Simulation summary

Ti3Zn5 (Pmmm, no. 47) was studied in PET-OMat-S (machine-learned potential) (remark: without LO-TO splitting), where its highest zone-center phonon frequency equals 262 cm-1.
In experiments on ZrB12 (Fm-3m), the highest zone-centre phonon is 1090 cm⁻¹ (single crystal, polarised Raman scattering). Within r²SCAN, ZrB12 (Fm-3m, no. 225) (remark: without LO-TO splitting) is found to have a highest zone-center phonon frequency of 1097 cm-1.
triclinic tetrathiafulvalene (C6H4S4) (at a pressure of 1 GPa) was studied in HSE06+D3(BJ) (remark: without LO-TO splitting), where its highest zone-center phonon frequency equals 3261 cm-1.
Within SevenNet-0 (machine-learned potential), HgB4O7 (Cmcm, no. 63) (remark: without LO-TO splitting) is found to have a highest zone-center phonon frequency of 1153 cm-1.
Within MACE-MPA-0 (machine-learned potential), Ag2Se3 (Fdd2, no. 43) (remark: without LO-TO splitting) is found to have a highest zone-center phonon frequency of 203 cm-1.
Within GGA-PBEsol, Ti2Nb3Ru5 (P4/mmm, no. 123) (remark: without LO-TO splitting) is found to have a highest zone-center phonon frequency of 292 cm-1.
Ni7Ag2 (P-62m, no. 189) was studied in MACE-MPA-0 (machine-learned potential) (remark: without LO-TO splitting), where its highest zone-center phonon frequency equals 271 cm-1.
Within PET-OMat-S (machine-learned potential), Nb4SiC2P (P-6m2, no. 187) (remark: without LO-TO splitting) is found to have a highest zone-center phonon frequency of 595 cm-1.